[PBE0@PBE] AlNO4 (I-4): calculated band gap = 8.56 eV
[PET-OMAD-S (machine-learned potential)] Zr3Ga2 (P4/mbm), ε_biax = +1.5% in the (001) plane: ΔE vs. the undeformed cell = 4.136 meV atom⁻¹, average in-plane normal stress (+ tensile, − compressive) = 1.946 GPa
[PBEsol+D3] Ga4SbN3 (P-43m): volume = 15.1 Å^3/atom
[rigid-ion Morse (force field)] BaSrZr2O6 (P4/mmm), ε_biax = -1% in the (001) plane: volume = 14.3 Å^3/atom
[GGA-PBE] InGa2As3 (Imm2): volume = 25.7 Å^3/atom
[PET-OMat-S (machine-learned potential)] Pd3Mg3Al2 (Pmm2): volume = 16.5 Å^3/atom
[GGA-PBE] WPtS4 (P2/m), at 6 GPa: volume = 17.8 Å^3/atom
[LDA] Zr6FeTe2 (P-62m): formation enthalpy = -0.63 eV/atom
[HSE06@PBE] Sn4NF4Cl (Cm): calculated direct band gap = 2.599 eV
[GGA-PBE] NiCoAl2 (P4/mmm): formation enthalpy = -0.63 eV/atom
[LDA] indium monobismuthide (InBi) (P4/nmm) (remark: doubtful): electronic density of states at the Fermi level N(EF) = 0.197 states/eV per atom, mean carrier speed at the Fermi energy = 7.627 10⁵ m/s
[PET-MAD-S 1.6 (machine-learned potential)] HfTiN2 (Pmmn), -1% biaxial strain in the (001) plane (remark: without LO-TO splitting): ω_max(Γ) = 582 1/cm
[GGA-PBE] Au6InSn (P4/mmm): crystallographic density Dx = 15.14 g/cm^3, average nearest-neighbor distance = 3.000 Å, lattice parameter a = 4.264 Å, lattice parameter c = 8.541 Å, avg. NN distance at the Au site (12 neighbors) = 3.016 Å
[GGA-PBEsol] CdSnS3, 2D slab (remark: doubtful): work function = 6.60 eV
[revPBE+D3] HgGaTe2 (R-3m), using the InGaTe2 cell parameters (remark: doubtful): density of states within about 0.2 eV of the Fermi energy = 0.232 states/eV per atom
[GGA-PBEsol] IrMnS4 (P2_1/c): volume = 13.8 Å^3/atom
[MACE-MPA-0 (machine-learned potential)] Mg2Pt (P6_222): volume = 19.1 Å^3/atom
[WC] ordered AlP0.75As0.25 (Amm2): volume = 21.1 Å^3/atom
[r²SCAN] PbCdSSe (P3m1), uniaxial strain ε = -1% along [11-20]: mean lateral strain ε_lat = 0.331 %
[PW91] Cs4RhPtF12 (P-3m1): highest spin moment of any atom = 0.652 Bohr magnetons
[GGA-PBE] B2NSb (P3m1), using the B2NAs cell parameters: electronic density of states at the Fermi level N(EF) = 0.254 states/eV per atom
[LAK] ZrTi2Nb2N5 (R3m) (remark: doubtful: the k-mesh, or the interpolation on it, may be too coarse): density of states within about 0.2 eV of the Fermi energy = 0.428 states/eV per atom
[r²SCAN+D3(BJ)] ReSTe (R3m): volume = 20.6 Å^3/atom; vs experiment: ReSTe (F-43m): volume 21.19 Å³/atom (diffraction)
[GGA-PBEsol] CuSnO2, 2D slab (remark: doubtful): work function = 5.25 eV
[SevenNet-0 (machine-learned potential)] HfCo2PdSi4 (Pm), ε_biax = -0.75% in the (010) plane: volume = 13.8 Å^3/atom
[LAK] aluminum orthotantalate (AlTaO4) (I4_1md) (remark: doubtful: it includes the strain energy of another functional's geometry): formation enthalpy = -3.25 eV/atom
[SCAN] NbRh (Pmma), under +1.5% shear between [010] and [100]: density of states within about 0.2 eV of the Fermi energy = 0.894 states/eV per atom, mean carrier speed at the Fermi energy = 4.275 10⁵ m/s
[GGA-PBE] rock-salt LiCl (Fm-3m), +1% biaxial strain in the (111) plane: ΔE vs. the undeformed cell = 0.770 meV atom⁻¹, average in-plane normal stress (+ tensile, − compressive) = 0.706 GPa
[LDA (VWN)] SbPbBiO6 (P312): calculated band gap = 0.85 eV
[r²SCAN] LaTaP2F2 (R-3m) (remark: doubtful: it includes the strain energy of another functional's geometry): formation enthalpy = -1.63 eV/atom
[PET-OMat-S (machine-learned potential)] PbBiFeTiO6 (Imm2): volume = 14.0 Å^3/atom
[GGA-PBE] theta-tantalum(III) nitride: crystallographic density Dx = 14.81 g/cm^3, average nearest-neighbor distance = 2.237 Å, lattice parameter a = 2.951 Å, lattice parameter c = 2.899 Å, avg. NN distance at the Ta site (6 neighbors) = 2.237 Å; vs experiment: a = 2.936, c = 2.885 Å (B_h); TaN (ε, hexagonal, P-62m): density 14.3 g/cm³